compound	space group	system	method	result	experiment
HfTiGe2O8	Pm	+2.4% uniaxial strain parallel to [010]	PBEsol	lattice constant a 6.023 Å; lattice constant b 3.869 Å; lattice constant c 8.748 Å; density 4.070 g/cm³; mean distance to the nearest neighbour 1.813 Å; shortest distance from O to its first shell of neighbours 1.743 Å	-
MoGeSi	P4/mmm	-0.75% isotropic strain within the (001) plane	PBEsol	lattice constant a 3.218 Å; lattice constant c 8.026 Å; density 7.859 g/cm³; mean distance to the nearest neighbour 2.610 Å; shortest distance from Si to its first shell of neighbours 2.562 Å; longest distance from Si to its first shell of neighbours 2.732 Å	-
Co4NiSi10	R-3m	+1% isotropic strain within the (0001) plane	PBEsol	lattice constant a 3.798 Å; lattice constant c 45.81 Å; density 5.007 g/cm³; mean distance to the nearest neighbour 2.289 Å; shortest distance from Si to its first shell of neighbours 2.261 Å; longest distance from Si to its first shell of neighbours 2.697 Å	-
BiSbSeTe2	Cm	+4.5% isotropic strain within the (001) plane	r²SCAN+D3(BJ)	lattice constant a 21.43 Å; lattice constant b 4.446 Å; lattice constant c 7.193 Å; density 6.562 g/cm³; mean distance to the nearest neighbour 2.973 Å; shortest distance from Te to its first shell of neighbours 2.953 Å	-
In3GaSb2P2	Cmm2	at a pressure of 2 GPa	PBEsol	lattice constant a 8.458 Å; lattice constant b 8.550 Å; lattice constant c 6.046 Å; density 5.467 g/cm³; mean distance to the nearest neighbour 2.512 Å; shortest distance from Ga to its first shell of neighbours 2.403 Å	-
ordered W0.5Mo0.5Se2	P2_1/m	+1.2% uniaxial strain parallel to [100]	PBE+D3(BJ)	lattice constant a 5.980 Å; lattice constant b 3.272 Å; lattice constant c 12.57 Å; density 8.072 g/cm³; mean distance to the nearest neighbour 2.542 Å; shortest distance from Mo to its first shell of neighbours 2.506 Å	-
KInTi2O6	I-42m	at a pressure of 4 GPa	PBE	lattice constant a 5.400 Å; lattice constant c 7.787 Å; density 5.055 g/cm³; mean distance to the nearest neighbour 2.057 Å	-
Li2TaSbO6	R-3	-	PBE	lattice constant a 5.214 Å; lattice constant c 13.77 Å; density 6.343 g/cm³; mean distance to the nearest neighbour 1.982 Å	-
NbMo	Cmmm	at 8 GPa	PBE	lattice constant a 3.191 Å; lattice constant b 4.536 Å; lattice constant c 4.481 Å; density 9.671 g/cm³; mean distance to the nearest neighbour 2.751 Å; shortest distance from Nb to its first shell of neighbours 2.751 Å	-
BaRh2P2	I4/mmm	-	PBE	lattice constant a 3.962 Å; lattice constant c 12.74 Å; density 6.727 g/cm³; mean distance to the nearest neighbour 2.566 Å	a = 3.939, c = 12.576 Å (ThCr2Si2-type tetragonal, ceramic, 300 K, powder XRD)
Gd4NiGa12	Im-3m	-	PBE+U	lattice constant a 8.649 Å	-
CoAuGeSi	Pmn21	-3.6% biaxial strain in the (010) plane	PBEsol	lattice constant a 3.443 Å; lattice constant b 5.733 Å; lattice constant c 5.764 Å; density 10.41 g/cm³; mean distance to the nearest neighbour 2.357 Å; shortest distance from Au to its first shell of neighbours 2.373 Å	-
MgCd3Zn2S6	P3m1	-2% isotropic strain within the (0001) plane	PBE	lattice constant a 3.963 Å; lattice constant c 20.25 Å; density 4.128 g/cm³; mean distance to the nearest neighbour 2.422 Å; shortest distance from Zn to its first shell of neighbours 2.343 Å; longest distance from Zn to its first shell of neighbours 2.405 Å	-
ordered Hf0.2Zr0.8N	R-3m	-1% isotropic strain within the (0001) plane	PBE	lattice constant a 3.209 Å; lattice constant c 40.05 Å; density 8.555 g/cm³; mean distance to the nearest neighbour 2.271 Å; shortest distance from Zr to its first shell of neighbours 2.279 Å; longest distance from Zr to its first shell of neighbours 2.320 Å	-
CdZn2S2Te	P3m1	-1% biaxial strain in the (11-20) plane	PBEsol	lattice constant a 4.024 Å; lattice constant c 19.94 Å; density 5.113 g/cm³; mean distance to the nearest neighbour 2.418 Å; shortest distance from Cd to its first shell of neighbours 2.497 Å; longest distance from Cd to its first shell of neighbours 2.733 Å	-
PdSe	P4_2/m	-	PBEsol	lattice constant a 6.715 Å; lattice constant c 6.915 Å; density 7.898 g/cm³; mean distance to the nearest neighbour 2.433 Å	a = 6.727 Å (B34, PdS type), density = 7.8 g/cm³
InNbO4	Cmmm	-	PBEsol	lattice constant a 6.763 Å; lattice constant b 6.980 Å; lattice constant c 3.135 Å; density 6.099 g/cm³; mean distance to the nearest neighbour 2.001 Å; shortest distance from In to its first shell of neighbours 2.121 Å	-
Rb4CoVO6	Amm2	-	PBE+U	lattice constant a 5.506 Å; lattice constant b 10.49 Å; lattice constant c 7.366 Å	-
Ge5SnSiC5	Pm	-0.5% uniaxial strain parallel to [010]	PBEsol	lattice constant a 6.163 Å; lattice constant b 3.233 Å; lattice constant c 8.340 Å; density 5.698 g/cm³; mean distance to the nearest neighbour 1.928 Å; shortest distance from C to its first shell of neighbours 1.563 Å	-
LiCu	R-3m	-	PBE	lattice constant a 2.617 Å; lattice constant c 13.03 Å; density 4.544 g/cm³; mean distance to the nearest neighbour 2.617 Å	-
In5GaSe6	-	atomically thin sheet	r²SCAN	lattice constant a 3.986 Å; lattice constant b 20.75 Å; mean distance to the nearest neighbour 2.599 Å; height between the outermost atoms 5.409 Å	-
Nb3MoS7Se	P3m1	+1% biaxial strain in the (0001) plane	PBE+D3(BJ)	lattice constant a 3.314 Å; lattice constant c 23.89 Å; density 4.956 g/cm³; mean distance to the nearest neighbour 2.466 Å; shortest distance from Se to its first shell of neighbours 2.548 Å; longest distance from Se to its first shell of neighbours 2.548 Å	-
TlCoSb	Pna2_1	-	PBE	lattice constant a 6.364 Å; lattice constant b 13.24 Å; lattice constant c 6.218 Å	-
ordered Sn0.5Si0.5O2	P6_3	-2% isotropic strain within the (0001) plane	PBE	lattice constant a 5.277 Å; lattice constant c 9.530 Å; density 3.046 g/cm³; mean distance to the nearest neighbour 1.687 Å; shortest distance from O to its first shell of neighbours 1.626 Å; longest distance from O to its first shell of neighbours 1.649 Å	-
MgCd3Zn4O8	P3m1	-2% isotropic strain within the (0001) plane	PBEsol	lattice constant a 6.584 Å; lattice constant c 5.598 Å; density 5.934 g/cm³; mean distance to the nearest neighbour 1.994 Å; shortest distance from Zn to its first shell of neighbours 1.951 Å; longest distance from Zn to its first shell of neighbours 2.028 Å	-
CoPdZn3	P4/mmm	-	PBE	lattice constant a 2.965 Å; lattice constant c 15.31 Å	-
Ba2TiSnO6	P4/mmm	-	PBEsol	lattice constant a 4.067 Å; lattice constant c 8.098 Å; density 6.659 g/cm³; mean distance to the nearest neighbour 2.166 Å; shortest distance from Sn to its first shell of neighbours 2.034 Å; longest distance from Sn to its first shell of neighbours 2.102 Å	-
3R-InSe	-	-	PBE+D3(BJ)	lattice constant a 4.038 Å; lattice constant c 24.92 Å; density 5.488 g/cm³; mean distance to the nearest neighbour 2.662 Å	a = 4, c = 24.946 Å (γ-3R, single crystal), density = 5.53 g/cm³ (rhombohedral)
Ru5GeSi2	P2/m	-	PBE	lattice constant a 5.318 Å; lattice constant b 4.072 Å; lattice constant c 9.927 Å; density 9.798 g/cm³; mean distance to the nearest neighbour 2.455 Å; β of the conventional cell 90.02 °	-
ScInSe3	-	atomically thin sheet	PBE	lattice constant a 4.041 Å; mean distance to the nearest neighbour 2.609 Å; height between the outermost atoms 6.678 Å	-
ordered Sn0.375Ge0.375Si0.25	Pmm2	+1% uniaxial strain parallel to [010]	PBEsol	lattice constant a 4.173 Å; lattice constant b 4.265 Å; lattice constant c 11.88 Å; density 4.950 g/cm³; mean distance to the nearest neighbour 2.540 Å; shortest distance from Si to its first shell of neighbours 2.467 Å	-
PbAs2S4	Pnma	at a pressure of 4 GPa	PBE	lattice constant a 8.847 Å; lattice constant b 3.701 Å; lattice constant c 17.85 Å; density 5.514 g/cm³; mean distance to the nearest neighbour 2.450 Å; shortest distance from S to its first shell of neighbours 2.296 Å	PbAs2S4 (Pnma): a = 7.89, b = 4.19, c = 19.62 Å (diffraction, on the paper's own axes); PbAs2S4 (sartorite, P21/c) at ambient pressure: density = 5.05 g/cm³ (calculated from X-ray cell)